Simulation summary

HSE run on Ni3Sb (P63/mmc, hexagonal), at 5 GPa finished: calculated band gap Eg = 0.00 eV
B3PW91 run on CaBi2HfO6 (P-6m2) finished: calculated band gap Eg = 2.23 eV
GGA-PBEsol run on BeTe5Zn4 (I-4, tetragonal) finished: calculated band gap Eg = 1.67 eV
DD-r2SCANH run on Mg4SSe2Te (Ama2, orthorhombic) finished: calculated band gap Eg = 3.39 eV
HSE12s run on MgCdZnHgTe4 (Pmm2), -2% uniaxial strain along [010] finished: calculated band gap Eg = 1.46 eV
r²SCAN run on Ag2BRh4Sc2 (I4/mmm, tetragonal), on the lattice of Sc2Rh4Cu2B finished: calculated band gap Eg = 0.00 eV
sX-LDA run on LiCa2AlSe4 (I-4) finished: calculated band gap Eg = 3.48 eV
vdW-DF run on Co2HfSi2 (I4/mmm), +3% uniaxial strain along [110] finished: calculated band gap Eg = 0.00 eV
EV93 run on C6H18SSi2 (C2/c, monoclinic), at 4 GPa finished: calculated band gap Eg = 5.78 eV
r2SCAN+SOC run on Ru3Ta8Zn (P4/mmm, tetragonal) finished: calculated band gap Eg = 0.00 eV
GGA-PBEsol run on Co2PtAl4 (R3m), R3m order with 50% unlike pairs finished: calculated band gap Eg = 0.00 eV
BLYP+D3 run on C4H5N3O2 (P1, triclinic) finished: calculated band gap Eg = 2.31 eV
GW (G0W0 from r2SCAN) run on As2Ga5Sb3 (I-4m2, tetragonal), +2.4% uniaxial strain along [110] finished: calculated band gap Eg = 0.81 eV
GW (G0W0 from HSE06) run on LiO4ScZn2 (I-4, tetragonal) finished: calculated band gap Eg = 5.31 eV
HSE run on CuPS3 (P42/mnm, tetragonal) finished: calculated band gap Eg = 2.20 eV; vs experiment: band gap = 2.2 eV (298 K, UV-vis diffuse reflectance)
revPBE0 run on BrHILu (P-3m1, trigonal), P-3m1 order with 25% unlike pairs finished: calculated band gap Eg = 4.83 eV
r²SCAN run on Li2CrBr4 (C2/m) finished: calculated band gap Eg = 0.85 eV
HSE run on C6Si2TiW3 (P3m1, trigonal) finished: calculated band gap Eg = 0.00 eV
r2SCAN+D3(BJ) run on I6TaZr (P-31m, trigonal) (remark: doubtful: a missing or small moment may come from starting with too little spin, or none) finished: calculated band gap Eg = 0.00 eV
optB88-vdW run on Ag2Zn2AlGaTe6 (P1) finished: calculated band gap Eg = 0.19 eV
r2SCAN-L run on NbRh2Zn (I4/mmm, tetragonal), +1.8% shear strain between [001] and [110] finished: calculated band gap Eg = 0.00 eV
HSE run on AlAs2Ga7Sb6 (Pm, monoclinic), +0.8% biaxial strain in the (001) plane finished: calculated band gap Eg = 0.40 eV
r²SCAN run on CGd2N2O2 (P-3m1, trigonal), +1.6% biaxial strain in the (0001) plane finished: calculated band gap Eg = 3.90 eV
HSE06+D3(BJ) run on nitrogen (R-3c, rhombohedral), +1.2% shear strain between [1-100] and [11-20] finished: calculated band gap Eg = 9.38 eV; vs experiment: N2 (Pa-3): optical gap = 8.5 eV (film, 6 K, VUV absorption)
HSE run on B2 RuTi (Pm-3m, cubic), +4.5% shear strain between [110] and [001] finished: calculated band gap Eg = 0.00 eV; vs experiment: unstrained RuTi (B2, Pm-3m): band gap = 0 eV (a metal, no gap)
revPBE0 run on Cs2PbS4Zn2 (C2/m, monoclinic), -0.8% biaxial strain in the (001) plane finished: calculated band gap Eg = 3.13 eV
HSE run on As2La4SbTe (P2/m, monoclinic) finished: calculated band gap Eg = 0.00 eV
HSE run on CaGaPbPt2 (P4/nmm, tetragonal) finished: calculated band gap Eg = 0.00 eV
HISS run on Ba4Pt (Pm-3m), +1.5% biaxial strain in the (001) plane, other dimensions held finished: calculated band gap Eg = 0.00 eV
LDA run on F6Hg3S2Si (P-3m1, trigonal) finished: calculated band gap Eg = 2.84 eV
GGA-PBEsol run on Gd2NiZn3 (Pmm2, orthorhombic), +1.5% uniaxial strain along [010], other dimensions held finished: calculated band gap Eg = 0.00 eV
vdW-DF2 run on Ir2Ta (Cmmm, orthorhombic), -4.5% uniaxial strain along [100], other dimensions held finished: calculated band gap Eg = 0.00 eV